Simulation summary

According to RPBE, ordered Al2.5In0.5N2As (Cm) (uniaxially strained by +2.4% along [001], zero transverse strain) has a density of states N(E) averaged over approximately E_F ± 0.4 eV of 0.054 states/eV per atom.
According to PBE, Ta3Mo2VC6 (Pm) (-3% biaxial strain in the (100) plane) has a density of states N(E) averaged over approximately E_F ± 0.4 eV of 0.441 states/eV per atom, a strain energy per atom of 38.84 meV per atom and a mean in-plane stress σ_∥ (positive = tensile) of -19.28 GPa.
At the PW91 level, L12 Fe3Ga (↑↓↑↓ spin stacking of (111) planes) shows a density of states N(E) averaged over approximately E_F ± 0.4 eV of 1.148 states/eV per atom and a largest local magnetic moment (spin contribution) of 1.663 μ_B. Experiment gives Fe3Ga (Fm-3m) an ordered moment of 2.18 μB (for Fe, 298 K, site D).
At the PBEsol level, Co2Si (dicobalt silicide) (I4/mmm) shows a density of states N(E) averaged over approximately E_F ± 0.4 eV of 0.978 states/eV per atom, a DOS spin polarization near E_F of -39.94 % and a largest local magnetic moment (spin contribution) of 0.750 μ_B.
According to vdW-DF, Ag3Cu11Ni2 (P3m1) has a density of states N(E) averaged over approximately E_F ± 0.4 eV of 0.426 states/eV per atom.
At the LDA level, ordered Sn1.5Si1.5Ge2C (Pmm2) ((100) plane strained biaxially by -1%) shows a density of states N(E) averaged over approximately E_F ± 0.4 eV of 0.128 states/eV per atom.
According to LAK, MoNb3Se8 (Pmm2) (remark: doubtful) has a density of states N(E) averaged over approximately E_F ± 0.4 eV of 0.580 states/eV per atom.
At the PBEsol level, L10 NiPt (P4/mmm) (ferromagnetic) shows a density of states N(E) averaged over approximately E_F ± 0.4 eV of 1.448 states/eV per atom, a DOS spin polarization near E_F of -36.55 % and a largest local magnetic moment (spin contribution) of 0.691 μ_B. Experiment gives Ni0.5Pt0.5 (alloy, Fm-3m) an ordered moment of 0.28 μB (for Ni, magnetic diffuse neutron scattering).
At the PBE+D3 level, Ga4GeTe7 (P-3m1) shows a density of states N(E) averaged over approximately E_F ± 0.4 eV of 0.435 states/eV per atom.
According to LDA (VWN), B4MnTa (Pmmm) has a density of states N(E) averaged over approximately E_F ± 0.4 eV of 0.411 states/eV per atom and a largest local magnetic moment (spin contribution) of 1.842 μ_B.
According to r2SCAN+rVV10, ordered TiS0.25Se1.75 (P3m1) has a density of states N(E) averaged over approximately E_F ± 0.4 eV of 0.441 states/eV per atom.
According to PBEsol, AlPt (P4/mmm) has a density of states N(E) averaged over approximately E_F ± 0.4 eV of 0.330 states/eV per atom.
At the PBEsol level, Ti2Mo9Cu (C2/m) (+3.38% shear strain between [100] and [001]) shows a density of states N(E) averaged over approximately E_F ± 0.4 eV of 0.739 states/eV per atom and a strain energy per atom of 4.674 meV per atom.
According to RPBE, ordered W0.125Mo0.875N (Cm) (at 3 GPa) has a density of states N(E) averaged over approximately E_F ± 0.4 eV of 0.402 states/eV per atom.
At the PBEsol level, Nb2MoN3 (P-6m2) (-3% uniaxial strain along [1-100]) shows a density of states N(E) averaged over approximately E_F ± 0.4 eV of 0.353 states/eV per atom, a strain energy per atom of 15.32 meV per atom and a uniaxial normal stress (compression negative) of -16.12 GPa.
According to PBE, CdPbPt (P-43m) has a density of states N(E) averaged over approximately E_F ± 0.4 eV of 0.460 states/eV per atom.